First-principles data

Q: What does r2SCAN+rVV10 give for Sn2HfSiO6 (R3) (-3% biaxial strain in the (0001) plane, other dimensions held) (remark: without LO-TO splitting)?
A: The top zone-centre optical mode is 754 1/cm.

Q: What does DFT-r2SCAN give for AgSnGaF6 (P3) (+3% biaxial strain in the (0001) plane) (remark: without LO-TO splitting)?
A: The top zone-centre optical mode is 517 1/cm.

Task: estimate the rVV10 result for SSe₅Zr₃ (P3m1) (+1% (0001) biaxial strain) (remark: without LO-TO splitting).
Answer: top zone-centre optical mode 289 1/cm

Task: estimate the rVV10 result for Bi₂GeSe₅Sn (R3m) (remark: without LO-TO splitting).
Answer: top zone-centre optical mode 186 1/cm

Task: estimate the PET-OMat-S (machine-learned potential) result for Ir₄ScSr (F-43m) (remark: without LO-TO splitting).
Answer: top zone-centre optical mode 213 1/cm

Q: What does DFT-HSE06 give for HgTi (Pmma) (cell parameters taken from TiAu) (remark: without LO-TO splitting)?
A: The top zone-centre optical mode is 271 1/cm.

Q: What does rVV10 give for Br₂I₂Sn (C2/c) (P = 1.5 GPa) (remark: without LO-TO splitting)?
A: The top zone-centre optical mode is 241 1/cm.

As measured, unstrained InO4Ta (P2/c) has a highest zone-centre phonon of 829 cm⁻¹ (powder, Raman scattering).
Q: What does HSE12s give for wolframite InO₄Ta (P2/c) (ε_biax = +1% in the (001) plane, all other strains zero) (remark: without LO-TO splitting)?
A: The top zone-centre optical mode is 833 1/cm.

Q: What does DFT-PBEsol give for Cl₂MnO₂Sr₂ (I4/mmm) (-1.6% axial strain in the [001] direction) (remark: without LO-TO splitting)?
A: The top zone-centre optical mode is 505 1/cm.

Q: What does DFT-r2SCAN give for AsCuIn₂Se₂ (I-4m2) (remark: without LO-TO splitting)?
A: The top zone-centre optical mode is 221 1/cm.

Task: estimate the SevenNet-0+D3(BJ) (machine-learned potential) result for BiSbSe₃ (Pmn2₁) (remark: without LO-TO splitting).
Answer: top zone-centre optical mode 186 1/cm

Task: estimate the PET-OMat-S (machine-learned potential) result for AsNiSc₂ (Amm2) (-3% (001) biaxial strain) (remark: without LO-TO splitting).
Answer: top zone-centre optical mode 283 1/cm